Computed values

Calculations on a (100) slab of FrAgS in Cmcm (thickness t = 10.7 Å) with HSE12 yield an E_vac − E_VBM of 4.85 eV.

Calculations on a (101̄1) slab of SrO in P6₃/mmc (thickness t = 6.0 Å) with PET-OMAD-S (machine-learned potential) yield a specific surface energy of 1.01 J m-2.

With sX-LDA, we obtain for a substitutional La impurity at the Sr site in double perovskite Sr₂CoNbO₆ in Fm3̄m (site fraction 1/8) (remark: doubtful: the cells may be in different spin or electronic states, so their differences needn't come from the stated change) a calculated largest eigenvalue gap in the neighborhood of the Fermi level of 1.391 eV, a calculated E_gap (HOMO-LUMO) of 1.391 eV and a total magnetic moment per cell of 15 Bohr magnetons.

With SevenNet-0 (machine-learned potential), we obtain for the (001) surface of Ti2AlO5 in Cmcm (19.3 Å film) a specific surface energy of 0.86 J m-2.

Calculations on Cd4ZnTe5 in I-4 with PET-OMAD-S (machine-learned potential) yield a heat of formation of -0.38 eV/atom.

With r2SCAN+rVV10, we obtain for Ni₃CuAl₂ in P4/mmm a calculated Eg of 0.00 eV.

Calculations on Si substituting for P (next to 3 Al and 1 In) in InAl7P2As6 in R3m (1 in 6) with DFT-HSE06 yield a calculated largest eigenvalue gap in the neighborhood of the Fermi level of 1.875 eV and a calculated E_gap (HOMO-LUMO) of 0.000 eV.

Calculations on a (112̄0) slab of VCo₂NiSi₅ in P3m1 (thickness t = 7.5 Å) with vdW-DF-C09 (remark: doubtful: it includes the strain energy of another functional's geometry) yield a specific surface energy of 2.37 J m-2.

Calculations on the (100) surface of SrRhCoSi2 in I-4m2 (8.0 Å film) with LDA (VWN) yield a density of states within about 0.2 eV of the Fermi energy of 0.537 states/eV per atom.

Calculations on the (010) surface of AuGaS2 in Cc (4.2 Å film) with DFT-HSE06 yield a specific surface energy of -0.03 J m-2.

With DFT (LDA), we obtain for NbSi₇C₈ in P4̄m2 a density of states within about 0.4 eV of the Fermi energy of 0.264 states/eV per atom.

Calculations on GaAl₄PAs₄ in P1 with DFT-HSE06 yield a calculated largest eigenvalue gap in the neighborhood of the Fermi level of 2.056 eV and a calculated E_gap (HOMO-LUMO) of 2.056 eV.

Calculations on a neutral Sn vacancy in AgSnF6 in P-1 (32-atom cell, from the pure elements) with PET-MAD-S 1.6 (machine-learned potential) yield a defect formation enthalpy ΔHf of 12.04 eV.

With DFT-HSE06, we obtain for a nanosheet of rhombohedral Bi₂Te₃ in R3̄m (thickness 1 layer) a calculated Eg of 1.45 eV. As measured, Bi2Te3 (rhombohedral tetradymite, R-3m) has a band gap of 0.14 eV (film, 10 layers, 300 K, ARPES).

Calculations on neutral interstitial N in ZrFe₁₂ in Immm (26-atom host supercell) with HISS yield a total magnetic moment per cell of 64.88 Bohr magnetons and a largest atomic spin magnetic moment of 3.176 Bohr magnetons.

With DFT-r2SCAN, we obtain for a neutral Hf vacancy (site 3 of 4) in Hf4SnS7Se3 in P3m1 (45-atom cell, from the pure elements) (remark: doubtful: it includes the strain energy of another functional's geometry) a defect formation enthalpy ΔHf of 7.76 eV.

With DFT-PBEsol, we obtain for a neutral missing Cu atom (site 1 of 5) in LaCu₁₀In in Pmmm (24-atom cell, μi = μi(pure element)) a defect formation enthalpy ΔHf of 0.77 eV.

Calculations on ZrRh5In4 in P4/mmm with DFT-HSE06 yield a calculated Eg of 0.00 eV.

Calculations on Ni7Cu2 in P-31m with DFT-r2SCAN yield a density of states within about 0.4 eV of the Fermi energy of 1.050 states/eV per atom, a spin polarization ratio near the Fermi energy of -70.04 % and a largest atomic spin magnetic moment of 0.736 Bohr magnetons.

With DFT-r2SCAN, we obtain for a substitutional Be impurity at the Bi site in Bi₂O₂Te in I4/mmm (site fraction 1/10) an energy of substitution of -0.99 eV.

Calculations on a neutral missing H atom in Ba₂NH in R3m (28-atom host supercell) with DFT-r2SCAN yield a calculated largest eigenvalue gap in the neighborhood of the Fermi level of 0.809 eV and a calculated E_gap (HOMO-LUMO) of 0.653 eV.

Calculations on neutral interstitial H in BaNi₄Ga₆ in P6̄m2 (33-atom host supercell) with HISS yield a density of states within about 0.4 eV of the Fermi energy of 0.271 states/eV per atom.

With DFT-PBEsol, we obtain for Sc₆FeRu₈Sn₃ in Cm (pair in the close arrangement) (remark: doubtful: the reference from which the result counts may be unsound) a pair interaction energy E_int (negative values indicate attraction) of -0.072 eV.

Calculations on the (110) surface of C49 TiSi2 in Cmcm (17.0 Å film) with rev-vdW-DF2 yield a density of states within about 0.2 eV of the Fermi energy of 0.386 states/eV per atom.

Calculations on a nanosheet of Pd₂GeO₆ in C2/m (thickness 1 layer) with r2SCAN+D3(BJ)-ATM yield a heat of formation of -0.82 eV/atom.

Calculations on a (100)-oriented film of TiVAl₂ (~8 Å thick ({110} of the parent tetragonal lattice), outermost Al replaced by Tl) with DFT-PBEsol (remark: doubtful) yield a magnetization M of 0.04 μB/atom.

With DFT-HSE06, we obtain for a neutral Al interstitial in In3AlP2As2 in P3m1 (32-atom cell, from the pure elements) (remark: doubtful: it includes the strain energy of another functional's geometry) a defect formation enthalpy ΔHf of 2.51 eV.

Calculations on a nanosheet of WMoS₃Se in Pmn2₁ (thickness 1 layer) with HSE06+BSE yield a lowest direct exciton binding energy of 0.524 eV and an E_opt (first bright exciton) of 1.768 eV.

With DFT-HSE06, we obtain for Au substituting for Pb in CsPbInCl6 in P312 (1 in 6) a calculated E_gap (HOMO-LUMO) of 1.880 eV, a total magnetic moment per cell of 1 Bohr magnetons and a largest atomic spin magnetic moment of 0.489 Bohr magnetons.

With r2SCAN+rVV10, we obtain for Sc₅Pd₄Zn in P4/mmm (remark: doubtful: it includes the strain energy of another functional's geometry) a heat of formation of -0.83 eV/atom.

Calculations on Sc₆S₂Se in C2/m with SG4 yield a density of states within about 0.4 eV of the Fermi energy of 0.995 states/eV per atom.

With DFT-HSE06, we obtain for Lu₃In₅ in Cmmm a cell volume per atom of 24.7 Å³ per atom.